At the r2SCAN+D3(BJ) level, monoclinic Se (P21/c, No. 14) ((001) biaxial strain, ε∥ = -1.5%, ε⊥ = 0) shows a mean distance to the nearest neighbour of 2.336 Å, a shortest distance from Se to its first shell of neighbours of 2.333 Å and a longest distance from Se to its first shell of neighbours of 2.360 Å.

According to PET-OMat-S (machine-learned potential), tetragonal LaTeCl (P4/nmm, No. 129) (uniaxially strained by -3.6% along [110], zero transverse strain) (remark: without LO-TO splitting) has a highest zone-center phonon frequency of 261 cm⁻¹.

At the DFT (PBE) level, cubic NiAl (P213, No. 198) (lattice fixed to that of PtAl) shows a mean distance to the nearest neighbour of 2.541 Å and a mean distance from the Ni site to its 7 nearest neighbours of 2.636 Å.

According to DFT (PBEsol), IrO2 (P42/mnm) has a volume of 10.6 Å³ per atom. In the lab, it shows a volume of 10.68 Å³/atom (diffraction).